First-principles data

Compound; Space group; System; Functional; Remark; Result; experiment
Rh5Ni; -; (110) thin film, around 8 Å thick, {100} surface in the parent cubic setting; r²SCAN; -; average DOS within approximately ±0.2 eV of the Fermi level 2.009 states/eV per atom; -
Pb3O4; P42/mbc; Cd substituting for Pb (6-fold site), 1 in 12; r2SCAN+rVV10; doubtful: the moment doesn't fit the electron count, so bands are partly filled on this k-mesh; "computed largest gap near EF 1.294 eV; computed HOMO-LUMO gap 0.000 eV"; undoped Pb3O4 (red lead, P42/mbc): band gap = 2.14 eV
MnP-type PdSn; -; (1 1 0) face, thickness t = 5.0 Å; r2SCAN+SOC; -; E_vac − EF 4.65 eV; -
monoclinic wolframite ScNbO4; -; ruthenium on the scandium site, sublattice concentration 1/4; HSE06; -; "computed largest gap near EF 2.184 eV; computed HOMO-LUMO gap 2.184 eV; total spin moment per cell 1 μB; maximum local spin moment 0.727 μB"; ScNbO4 (P2/c): optical gap = 4.8 eV (from a fit with excitons, not a Tauc plot, at room temperature, by diffuse reflectance, on a powder)
BaPdN; #131; neutral vacant nitrogen site, 24-atom supercell, elemental reference states; r2SCAN+SOC; doubtful: it includes the strain energy of another functional's geometry; E_form 1.68 eV; -
LaYGeSe; #160; (11-20) face, thickness t = 8.4 Å; LDA; -; average DOS within approximately ±0.2 eV of the Fermi level 0.558 states/eV per atom; -
Y3RhPd2In2Sn; Cm; neutral Y vacancy (site 2 of 2), 27-atom cell; MGGAC; -; average DOS within approximately ±0.4 eV of the Fermi level 0.627 states/eV per atom; -
P; P-3m1; sheet, 1 layer; LDA; -; energy of cleavage 0.26 J/m²; -
gamma-Ni31Si12; -; -; LDA (VWN); -; average DOS within approximately ±0.4 eV of the Fermi level 0.681 states/eV per atom; -
W2Mo7Pt3; Pm; -; MGGAC; -; average DOS within approximately ±0.4 eV of the Fermi level 0.802 states/eV per atom; -
MgScCu2Ga2; #164; neutral antisite magnesium on the copper sublattice, 36-atom supercell; r²SCAN; -; average DOS within approximately ±0.4 eV of the Fermi level 0.379 states/eV per atom; -
VNbO4; #60; (0 1 0) face, thickness t = 11.5 Å; HSE06; -; ionization energy 5.71 eV; -
Bi3TaO7; #20; molybdenum on the tantalum site, sublattice concentration 1/4; RS-DDH; doubtful; computed largest gap near EF 1.784 eV; -
CaPt6B2; P6/mmm; -; r²SCAN; -; volume per atom 16.3 Å³/atom; -
zircon-type DyVO4; -; (1 1 0) face, thickness t = 5.0 Å; HSEsol; -; conduction band minimum below the vacuum level 4.03 eV; -
Ti3Nb3C2As2; #8; -; GGA-PBEsol; -; E_form -0.85 eV per atom; -
Ba2PbB6O12; R-3; neutral Pb-on-Ba antisite, 42-atom cell; HSE06; -; "mean outward displacement of first-shell atoms from the defect site -0.051 Å; maximum host-atom displacement 0.164 Å"; -
Pt2AuSn4; #166; -; r²SCAN; -; average DOS within approximately ±0.4 eV of the Fermi level 0.326 states/eV per atom; -
SC16 GaAs; -; tellurium on the gallium site, sublattice concentration 1/32; HSE06; -; "computed largest gap near EF 0.299 eV; computed HOMO-LUMO gap 0.000 eV"; undoped GaAs (zincblende, F-43m): band gap = 1.42 eV (300 K, spectroscopic ellipsometry)
Au18Cu17Ag; #160; -; r²SCAN; -; average DOS within approximately ±0.4 eV of the Fermi level 0.300 states/eV per atom; -
GaAlS3; P1; neutral Al vacancy (4-fold site), 30-atom cell, from the pure elements; GGA-PBEsol; doubtful: it relaxed to a cell whose proportions differ from the given one's by over 8%; E_form 4.81 eV; -
wolframite-type GaNbO4; -; (0 0 1) face, thickness t = 7.4 Å; TM; -; computed smallest direct gap 2.834 eV; -
B2 NiMn; -; tungsten on the manganese site, 12.5% W doping; r²SCAN; -; "average DOS within approximately ±0.4 eV of the Fermi level 0.693 states/eV per atom; spin polarisation near the Fermi level -41.09 %; total spin moment per cell 34.18 μB; maximum local spin moment 3.922 μB"; -
ordered Cs0.5K0.5LiCdO2; #8; -; GGA-PBEsol; -; volume per atom 16.2 Å³/atom; -